Simulation summary

Task: estimate the PBE result for CrTlCs2Cl6 (Fm-3m).
Answer: maximum on-site magnetic moment 2.68 Bohr magnetons, Js 0.00 T and energy of the lowest non-ferromagnetic order relative to the ferromagnetic state -3 meV per magnetic atom

Task: estimate the r2SCAN result for USiS (P4/nmm).
Answer: calculated density 8.14 g/cc, energy relative to competing phases 52 meV per atom, crystal binding energy relative to isolated atoms 5.52 eV atom⁻¹ and total DOS at the Fermi energy 1.02 per eV per atom
As measured, it has a density of 8.42 g/cm³ (tetragonal, calculated from X-ray cell).

Task: estimate the r2SCAN+rVV10 result for KCu3S3 (Fmmm).
Answer: calculated density 3.89 g/cc, energy relative to competing phases 43 meV per atom, crystal binding energy relative to isolated atoms 3.76 eV atom⁻¹ and total DOS at the Fermi energy 0.67 per eV per atom

Q: What does r2SCAN+rVV10 give for Nb2Br7F3 (P-1)?
A: The calculated density is 3.78 g/cc, the energy relative to competing phases is 18 meV per atom and the crystal binding energy relative to isolated atoms is 3.91 eV atom⁻¹.

Task: estimate the r2SCAN+rVV10 result for NaCrTiO4 (P21/m).
Answer: maximum on-site magnetic moment 2.35 Bohr magnetons, Js 0.00 T and energy of the lowest non-ferromagnetic order relative to the ferromagnetic state -16 meV per magnetic atom

Q: What does HSE06 give for AlLiSeBr2 (Cc)?
A: The calculated direct band gap is 4.60 eV.

Q: What does r2SCAN+rVV10 give for KNaTiO3 (C2/c)?
A: The formation energy is -2.71 eV atom⁻¹.

Task: estimate the r2SCAN result for ZrLi2Ge2O7 (P-1).
Answer: average volume per atom 12.3 Å3/atom

Q: What does r2SCAN give for FePbBa2O6 (P4mm)?
A: The average volume per atom is 14.2 Å3/atom.

Task: estimate the r2SCAN result for CuCs3F5 (C2/c).
Answer: average volume per atom 23.6 Å3/atom

Q: What does r2SCAN give for AuYSb2 (P4/nmm)?
A: The average volume per atom is 24.3 Å3/atom.

Q: What does r2SCAN+rVV10 give for Au4Ba3Se4F2 (I-42m)?
A: The calculated density is 8.14 g/cc and the crystal binding energy relative to isolated atoms is 4.40 eV atom⁻¹.

Task: estimate the r2SCAN result for MoHfTe2S2 (P3m1).
Answer: energy relative to competing phases 7 meV per atom and total DOS at the Fermi energy 0.09 per eV per atom

Q: What does r2SCAN+rVV10 give for C3H4OSe (P-1)?
A: The formation energy is -0.09 eV atom⁻¹.

Task: estimate the HSEsol result for AlCd2LiS4 (Pm).
Answer: calculated direct band gap 2.63 eV, calculated density 3.61 g/cc and energy relative to competing phases 56 meV per atom

Task: estimate the r2SCAN result for YTlCs2F6 (Fm-3m).
Answer: average volume per atom 22.4 Å3/atom

Q: What does r2SCAN give for sodium thallide (Cmcm)?
A: The formation energy is -0.12 eV atom⁻¹.
As measured, NaTl (Fd-3m) has a formation enthalpy of -37.65 kJ/mol (quoted from Kubaschewski).

Q: What does r2SCAN+U give for Ni4Li3O8 (C2/m)?
A: The calculated direct band gap is 0.73 eV.

Task: estimate the r2SCAN result for NbRh3LiO8 (R-3m).
Answer: average volume per atom 11.7 Å3/atom

Task: estimate the r2SCAN result for CuPSe4 (C2/c).
Answer: net spin moment 0.00 μ_B/atom

Q: What does r2SCAN+rVV10 give for Ruddlesden–Popper PbCs2I2Cl2?
A: The net spin moment is 0.00 μ_B/atom.

Task: estimate the PBE result for LaBiSe3 (R3m).
Answer: net spin moment 0.00 μ_B/atom

Task: estimate the r2SCAN result for Be3Ni2Zr (P6/mmm).
Answer: maximum on-site magnetic moment 0.09 Bohr magnetons, Js 0.06 T, absolute spin polarisation at the Fermi level 17 % and energy of the lowest non-ferromagnetic order relative to the ferromagnetic state 1.6 meV per magnetic atom

Task: estimate the r2SCAN result for ZnCuKF6 (R-3m).
Answer: formation energy -2.30 eV atom⁻¹